According to GW (G0W0 from PBE), wurtzite AlN in P63mc (at 15 GPa) has a computed electronic band gap of 6.3 eV. In the lab, AlN (wurtzite, P63mc) at ambient pressure shows a band gap of 6.2 eV (300 K, direct). According to GW (G0W0 from PBE), antifluorite Li2Se (at 3 GPa) has a computed electronic band gap of 4.3 eV. At the WC level, ZrTe in #187 shows a computed electronic band gap of 0.0 eV. According to PBE0@PBE, 6H-SiC in P63mc (+1.6% uniaxial strain along [0001], other dimensions held) has a computed electronic band gap of 3.5 eV. In the lab, unstrained SiC (6H, P63mc) shows a band gap of 3.0 eV (UV-Vis-NIR transmission). According to rev-vdW-DF2, L12 Pd3La in #221 has a computed electronic band gap of 0.0 eV. When it is measured, the band gap is 0 eV (a metal, no gap). According to WC, zincblende AlP in #216 has a computed electronic band gap of 1.5 eV. When it is measured, the band gap is 2.52 eV. At the HSE06@PBE level, ordered Ba0.5Sr0.5Te in #123 shows a computed electronic band gap of 2.2 eV. At the r2SCAN level, zincblende BN (-1% uniaxial strain along [110]) shows a computed electronic band gap of 4.9 eV. Experiment gives unstrained BN (cubic, F-43m) a band gap of 6.1 eV (single crystal, indirect, absorption onset, reflectance and transmittance). At the GLLB-SC level, ZnSiN2 in P3m1 (+2% biaxial strain in the (10-10) plane, other dimensions held) shows a computed electronic band gap of 1.6 eV. At the GW (G0W0 from PBE) level, ordered In0.5Al0.5P in #156 (-3% biaxial strain in the (0001) plane) shows a computed electronic band gap of 1.8 eV. Experimentally, In0.5Al0.5P (zincblende random alloy, F-43m) has a smallest direct gap of 2.6 eV (film, low-temperature optical absorption). At the HSE06 level, K2Te in Fm-3m (+2% biaxial strain in the (001) plane) shows a computed electronic band gap of 2.8 eV. At the GW (G0W0 from PBEsol) level, Na2Te in Fm-3m shows a computed electronic band gap of 3.4 eV.